DFT results

Hf₂VN₃ [P2₁/m, #11], ferromagnetic configuration
functional: PBEsol
total magnetic moment per atom: 0.16 μ_B/atom

PbMnCl₆ [Pmma, #51]
functional: rVV10
total magnetic moment per atom: 0.48 μ_B/atom

MgFeF₄ [Cmmm, #65], uniaxial [001] strain of -1.5%
functional: PBE
total magnetic moment per atom: 0.67 μ_B/atom

Ta₂CrC₂ [R3̄m, #166], (0001)-layered antiferromagnetic order
functional: PBEsol
total magnetic moment per atom: 0.00 μ_B/atom

full-Heusler MnNi₂Sn
functional: PBE
total magnetic moment per atom: 1.02 μ_B/atom
observed: saturation moment per atom = 1.012 μB (saturation magnetisation)

Fe₃AlH [Pm3̄m, #221], (111)-layered antiferromagnetic order
functional: PBE
total magnetic moment per atom: 0.00 μ_B/atom

Ba2FeTaO6 [P4/mmm]
functional: revPBE
total magnetic moment per atom: 0.43 μ_B/atom

MnFeC₂O₆ [R3̄, #148], biaxially strained by +3% in the (0001) plane
functional: PBE
total magnetic moment per atom: 0.10 μ_B/atom

Hf₄CrN₅ [I4/m, #87], (001) in-plane biaxial strain of -3%, no out-of-plane cell relaxation
functional: PBEsol
total magnetic moment per atom: 0.17 μ_B/atom

Cs₂Cu₃MnO₄ [Ibam, #72]
functional: PBE+U
total magnetic moment per atom: 0.60 μ_B/atom

MnFe2Ni3 [Pmmm]
functional: r2SCAN
total magnetic moment per atom: 1.80 μ_B/atom

Li3Cu4NbO8 [C2/m], +2.4% uniaxial strain along [001]
functional: PBEsol
total magnetic moment per atom: 0.12 μ_B/atom